DFT results

Task: estimate the DD-RSH-CAM result for rhombohedral sodium yttrium indium iodide Na2YInI6 (R3).
Answer: calculated widest band gap in the vicinity of the Fermi level 4.232 eV and calculated HOMO-LUMO energy gap ΔEHL 4.232 eV

Task: estimate the DFT-LDA result for monoclinic Zr4AsS5 (C2/m).
Answer: calculated electronic band gap 0.00 eV

Task: estimate the EAM (force field) result for Co5Ag3 (Cmmm).
Answer: K0 158 GPa

Task: estimate the r2SCAN meta-GGA result for Sb substituting for Bi in Ba2ScBiO6 (Fm-3m) (1 in 4).
Answer: a-axis length 8.344 Å, mean dopant-site bond length (CN = 6) 2.011 Å and relative change in volume per atom -1.392 %

Task: estimate the DFT (PBEsol) result for tetragonal intermetallic La5Ag4Al (P4/mmm).
Answer: C33 68.19 GPa, C44 26.40 GPa, polycrystalline Poisson's ratio ν (Hill average) 0.366, longitudinal wave velocity of the polycrystalline aggregate 3.318 km s⁻¹, speed of sound (shear waves, polycrystal) 1.525 km s⁻¹ and Debye temperature from elastic constants 171.9 K

Q: What does HSE06 hybrid DFT give for the (001) surface of NiNbO4 (C2/m) (6.1 Å film) (remark: doubtful: it includes the strain energy of another functional's geometry)?
A: The surface formation energy is 0.22 J m⁻².

Q: What does DFT (PBEsol) give for L12 UPb3 (remark: not the ground state)?
A: The a-axis length is 4.738 Å, the calculated density is 13.42 g/cm3, the nearest-neighbor distance averaged over all atoms is 3.350 Å and the minimum distance between any two atoms is 3.350 Å.
As measured, UPb3 (Pm-3m) has a = 4.79 Å (AuCu3 type, powder) and a density of 12.93 g/cm³ (L12, X-ray density, X-ray powder diffraction).

Q: What does r2SCAN meta-GGA give for monoclinic intermetallic Pt2AuAg8 (C2/m)?
A: The cell volume per atom is 16.8 Å3/atom.

Task: estimate the r²SCAN+D3(BJ) result for neutral antisite selenium on the yttrium sublattice (next to 3 S and 3 Se) in triclinic Y6Se2S3 (P-1) (cell size N_atoms = 33).
Answer: D(E) averaged from about 0.4 eV below to about 0.4 eV above EF 0.547 states/eV per atom

Q: What does DFT (PBEsol) give for the (010) surface of MgZrRh (Pnma) (9.4 Å film)?
A: The vacuum work function is 3.91 eV.

Task: estimate the HSE06 hybrid DFT result for Na substituting for Gd in hexagonal Gd2O3 (P-3m1) (16.7% Na).
Answer: calculated widest band gap in the vicinity of the Fermi level 4.720 eV, calculated HOMO-LUMO energy gap ΔEHL 0.000 eV, net μ_spin per cell 33 Bohr magnetons and highest spin magnetic moment among all atomic sites 6.849 Bohr magnetons
As measured, undoped Gd2O3 (Ia-3) has a band gap of 5.4 eV (at an unstated temperature).

Task: estimate the DFT (PBEsol) result for the (110) surface plane of tetragonal intermetallic Co5Pt4Ni4 (I4/m) (t_film = 13.0 Å).
Answer: vacuum work function 4.70 eV

Q: What does DFT-LDA give for the (11-20) surface of SrAgCu2 (R3m) (6.4 Å film)?
A: The calculated electronic band gap is 0.00 eV.

Task: estimate the r2SCAN meta-GGA result for tetragonal intermetallic IrCu2Al9 (P4/mmm).
Answer: a-axis length 3.870 Å and unit cell dimension c 11.65 Å

Task: estimate the DFT (PBEsol) result for the (001) surface of PtAu5Cu6 (Immm) (11.8 Å film).
Answer: vacuum work function 4.90 eV

Task: estimate the HSE06 hybrid DFT result for the (100) surface plane of monoclinic potassium bismuth oxide KBiO2 (C2/c) (t_film = 12.8 Å).
Answer: surface formation energy 0.43 J m⁻²

Task: estimate the r2SCAN meta-GGA result for the (10-10) surface plane of trigonal chromium iron antimonide CrFe3Sb4 (P-3m1) (t_film = 10.2 Å).
Answer: total magnetic moment per atom 1.12 μB per atom

Q: What does HLE16 give for the (11-20) surface of RbGeSbBr6 (P312) (3.6 Å film)?
A: The ionization potential (IP) is 7.83 eV.

Task: estimate the r²SCAN+D3(BJ) result for monoclinic titanium zirconium sulfide TiZrS4 (C2/c).
Answer: median optical transition energy 2.983 eV

Task: estimate the r²SCAN+SOC result for the neutral zirconium vacancy in tetragonal zirconium titanium carbide Zr2TiC3 (I4/mmm) (cell size N_atoms = 30).
Answer: D(E) averaged from about 0.4 eV below to about 0.4 eV above EF 0.262 states/eV per atom

Q: What does r2SCAN meta-GGA give for Sc3Bi2Te (C2/c)?
A: The cell volume per atom is 26.7 Å3/atom.

Task: estimate the r2SCAN meta-GGA result for an iron atom occupying a palladium lattice site (site 2 of 3) in rhombohedral rhodium palladium telluride RhPd3Te6 (R3) (1/12 substitution) (remark: doubtful: it includes the strain energy of another functional's geometry).
Answer: substitutional energy 0.95 eV

Q: What does HSE06 hybrid DFT give for orthorhombic Ag2GeSiS4 (Pmn21)?
A: The calculated direct gap Eg,dir is 2.881 eV.

Task: estimate the r²SCAN+D4 result for neutral antisite nitrogen on the carbon sublattice in tetragonal Al4CN2O (I-42m) (cell size N_atoms = 40) (remark: doubtful).
Answer: net μ_spin per cell 0.407 Bohr magnetons and highest spin magnetic moment among all atomic sites 0.003 Bohr magnetons

Task: estimate the r2SCAN meta-GGA result for the neutral fluorine interstitial in tetragonal Na5HCl4 (I4/mmm) (cell size N_atoms = 30) (remark: doubtful).
Answer: net μ_spin per cell 1 Bohr magnetons and highest spin magnetic moment among all atomic sites 0.291 Bohr magnetons

Task: estimate the HISS result for Co substituting for Ni (site 1 of 2) in PtNi2Cu3Al6 (P4mm) (1 in 8).
Answer: D(E) averaged from about 0.4 eV below to about 0.4 eV above EF 0.191 states/eV per atom

Q: What does r2SCAN meta-GGA give for neutral antisite chlorine on the phosphorus sublattice in hexagonal Ba2TlPCl2 (P-6m2) (cell size N_atoms = 24)?
A: The mean outward relaxation of the nearest neighbours around the defect is 0.165 Å and the largest displacement magnitude among host-lattice atoms is 0.660 Å.

Task: estimate the HSE12s result for monoclinic W2MoS4Te2 (Cm).
Answer: calculated direct gap Eg,dir 1.831 eV

Q: What does r²SCAN+D3(BJ)-ATM give for a chlorine atom occupying a sulfur lattice site in tetragonal magnesium silver tin sulfide MgAg2SnS4 (P-42m) (1/16 substitution)?
A: The net μ_spin per cell is 1 Bohr magnetons and the highest spin magnetic moment among all atomic sites is 0.191 Bohr magnetons.

Task: estimate the r2SCAN meta-GGA result for the (010) surface of NiAu2CuSn2 (Immm) (8.3 Å film).
Answer: surface formation energy 0.85 J m⁻²

Task: estimate the DD-r²SCANH result for monoclinic strontium calcium tin oxide SrCa3Sn4O12 (Pm).
Answer: calculated widest band gap in the vicinity of the Fermi level 5.235 eV and calculated HOMO-LUMO energy gap ΔEHL 5.235 eV

Q: What does r2SCAN meta-GGA give for the (10-10) surface plane of hexagonal intermetallic Au3Ag3Al2 (P-62m) (t_film = 12.5 Å) (remark: doubtful: it includes the strain energy of another functional's geometry)?
A: The surface formation energy is 1.11 J m⁻².